niobium monoselenide (P6$_{3}$/mmc, no. 194) by r2SCAN+SOC → volume 18.0 Å³/atom
Mg4ZnO5 (Immm), at 4 GPa by TM → volume 9.2 Å³/atom
CaMoN$_{2}$ (P6$_{3}$/mmc, no. 194) by r2SCAN → volume 11.3 Å³/atom
lead(II) sulfide (P2$_{1}$/m, no. 11), under 6 GPa by r2SCAN → volume 25.6 Å³/atom; vs experiment: PbS (Fm-3m) at ambient pressure: volume 26.06 Å³/atom (250 K, diffraction)
beryllium selenide (P4/nmm, no. 129), -1% [100] uniaxial strain by PET-OMAD-S+D3(BJ) (machine-learned potential) → volume 16.8 Å³/atom
YPd (Cmcm, no. 63), -1.2% [010] uniaxial strain by r2SCAN → volume 22.2 Å³/atom
La$_{2}$TeH$_{4}$ (R$\bar{3}$m, no. 166) by ωB97X → volume 17.2 Å³/atom
Ca$_{6}$Te$_{2}$S$_{3}$Se (C2, no. 5) by r2SCAN → volume 26.7 Å³/atom
Sr$_{3}$Al$_{2}$As$_{4}$ (C2/c, no. 15) by r2SCAN → volume 27.0 Å³/atom
SrSnO3 (R-3c) by r2SCAN → volume 13.3 Å³/atom; vs experiment: SrSnO3 (Pnma): volume 13.13 Å³/atom (diffraction)
Zr$_{2}$MoWGe$_{4}$Si$_{4}$ (C222, no. 21) by vdW-DF3-opt2 → volume 15.8 Å³/atom
B3P2Sb (P3m1) by PBEsol → volume 13.6 Å³/atom